| Compound | Symmetry | Case | Functional | Remark | Result | measured |
|---|---|---|---|---|---|---|
| Nb10Pb7 | P-31m | -1.6% biaxial strain in the (0001) plane | HSE | - | volume per atom 20.5 A^3/atom | - |
| Hf4BC3 | Pm-3m, cubic | - | PET-MAD-S 1.6 (machine-learned potential) | - | speed of sound (longitudinal, polycrystalline) 5.771 km s⁻¹; polycrystalline transverse sound velocity 3.585 km s⁻¹; Debye temperature from elastic constants 502.6 K | - |
| Hf3PtS8 | P-3m1 | - | HSE06+D3(BJ) | - | calculated bandgap energy 1.51 eV | - |
| aluminum selenide (AlSe) | - | atomically thin sheet, -1% in-plane biaxial strain | rev-vdW-DF2 | - | frequency of the lowest Γ-point optical mode (negative values denote imaginary frequencies) 59.62 1/cm | - |
| HgMg2S2Te | P3m1, trigonal | - | r²SCAN | - | heat of formation -1.00 eV per atom | - |
| thallium manganese oxide (Tl14Mn2O9) | P3, trigonal | - | r²SCAN | - | largest local magnetic moment (spin contribution) 4.360 μ_B | - |
| Mn2GeBr6 | C2/m, monoclinic | - | rVV10 | - | heat of formation -0.96 eV per atom | - |
| hafnium rhodium zinc silicide (HfRh4Zn2Si) | P4/mmm, tetragonal | - | r²SCAN | - | calculated bandgap energy 0.00 eV | - |
| Hf3Pt2NiAl3 intermetallic | P-62m, hexagonal | +2.4% [0001] uniaxial strain | MS-PBEl | - | D(E) averaged from about 0.2 eV below to about 0.2 eV above E_F 0.388 states/eV per atom | - |
| strontium molybdenum oxide (Sr2MoO5) | C2, monoclinic | - | GGA-PBEsol | - | volume per atom 17.0 A^3/atom | - |
| orthorhombic LaTaO4 | - | -1.5% [100] uniaxial strain | r²SCAN | - | largest Ta–ligand distance in the first coordination shell 2.118 Å; strain averaged over the two transverse directions 0.535 % | - |
| AgBGeSe4 | I-4, tetragonal | - | HSE | - | heat of formation -0.25 eV per atom | - |
| ordered CdGe0.5Si0.5As2 | P1, triclinic | - | GGA-PBEsol | doubtful: two programs disagree under PBEsol | volume per atom 24.8 A^3/atom | - |
| ordered Rb0.5K0.5ClF6 | R-3, rhombohedral | (11-20) plane strained biaxially by +2% | HSE | - | volume per atom 16.0 A^3/atom | - |
| zirconium tantalum nitride (Zr4TaN4) | I4/m, tetragonal | - | WC | doubtful: it includes the strain energy of another functional's geometry | heat of formation -1.69 eV per atom | - |
| manganese platinum nickel nitride (MnPtNi2N) | P4/mmm, tetragonal | collinear up-up-down state | N12 | - | net magnetic moment μ 0.25 μB per atom | - |
| SO2 | Ima2, orthorhombic | - | HSE | - | calculated bandgap energy 4.95 eV | - |
| WTeO6 | R-3, rhombohedral | - | HSEsol | - | median photon energy hν for optical transitions 6.798 eV | - |
| GeSi4C5 | Cm | - | r²SCAN | - | theoretical density 3.827 g/cm^3; mean nearest-neighbour distance 1.890 Å; unit cell dimension a 10.31 Å; unit-cell edge length b 3.110 Å; unit-cell edge length c 7.618 Å; conventional-cell β 119.5 ° | - |
| lanthanum palladium manganese germanide (LaPdMnGe2) | I-4m2, tetragonal | spin spiral with a rotation angle of 120° | GGA-PBEsol | - | mean nearest-neighbour distance 2.654 Å | - |
| Mg6GeO8 | Fm-3m, cubic | (001) plane strained biaxially by -0.8% | DFT-LDA | - | calculated bandgap energy 4.38 eV | - |
| nickel silver sulfide (Ni2AgS4) | Fd-3m, cubic | - | SevenNet-0 (machine-learned potential) | - | volume per atom 17.1 A^3/atom | - |
| potassium nickel oxide (K3NiO2) | P42/mnm, tetragonal | (110) plane strained biaxially by -2% | GGA-PBEsol | - | volume per atom 20.2 A^3/atom | unstrained K3NiO2 (P41212): volume = 21.34 Å³/atom (diffraction) |
| CoNi3Ge2 | P4mm | - | r²SCAN-L | - | power reflection coefficient at 589 nm 58.27 %; index of refraction n for 589 nm light 3.203; extinction coefficient k at 589 nm 3.611; index of refraction n for 193 nm light 1.345; extinction coefficient k at 193 nm 1.952 | - |
| Li3SeH | Pm-3m, cubic | (111) plane strained biaxially by +1% | r²SCAN | - | volume per atom 12.3 A^3/atom | - |
| nickel indium tin antimonide (Ni4In3Sn2Sb) | P3m1, trigonal | - | revTPSS | - | D(E) averaged from about 0.2 eV below to about 0.2 eV above E_F 0.383 states/eV per atom | - |
| Li3AgY4Se8 | P-3m1 | - | PET-OMAD-S (machine-learned potential) | - | volume per atom 22.6 A^3/atom | - |
| barium scandium bismuth nitride (Ba2ScBiN6) | P4/mmm, tetragonal | +0.8% [110] uniaxial strain | r²SCAN+SOC | - | volume per atom 16.2 A^3/atom | - |
| ordered Mg0.5Hg0.5S0.75Se0.25 | C2/m, monoclinic | - | r²SCAN | - | calculated bandgap energy 0.00 eV | - |
| ordered VS1.5Se0.5 | P3m1, trigonal | - | vdW-DF2 | - | volume per atom 20.2 A^3/atom | - |
| lanthanum lutetium iridium telluride (LaLu5IrTe2) | Amm2, orthorhombic | - | r²SCAN | - | heat of formation -0.86 eV per atom | - |
| NiAs-type VS | - | - | vdW-DF2 | - | heat of formation -0.81 eV per atom | formation enthalpy = -188 kJ/mol (B8, 298 K) |